Simulation summary

With DFT (LDA), we obtain for C2 Hf1 Si1 (R3m) (remark: doubtful: it includes the strain energy of another functional's geometry) a heat of formation of -0.04 eV/atom. With Tersoff (force field), we obtain for Ge2 Si1 (I4₁/amd) an average volume per atom of 21.7 Å^3/atom. Calculations on Mo1 N2 V1 (Pmm2) with DFT-PBEsol (remark: without LO-TO splitting) yield a highest phonon wavenumber at q = 0 (without LO–TO splitting) of 644 1/cm. With DFT-PBEsol, we obtain for hcp Cd (P6₃/mmc) (pressure: 4 GPa) (remark: doubtful: the cell's symmetry or starting geometry may have kept it from a lower structure) a lowest zone-centre optic mode frequency (negative when imaginary) of 57.48 1/cm. Calculations on In1 Na1 Se2 (R3̄m) with rSCAN yield a computed energy band gap of 1.48 eV. Calculations on ordered Hf₀.₅Ti₀.₅Si₂ (F222) with optB88-vdW yield an average volume per atom of 15.5 Å^3/atom. Calculations on zircon-type ScPO4 (I41/amd) with DFT-PBE yield an average volume per atom of 10.8 Å^3/atom. When it is measured, the volume is 10.43 Å³/atom (diffraction). With DFT-PBEsol, we obtain for Al2 Ta1 Ti1 (Pmmm) a unit cell dimension a of 2.813 Å, a b-axis lattice constant of 4.063 Å, a unit cell dimension c of 5.610 Å, a crystallographic density Dx of 7.323 g/cc and a mean distance to the closest neighbouring atom of 2.795 Å.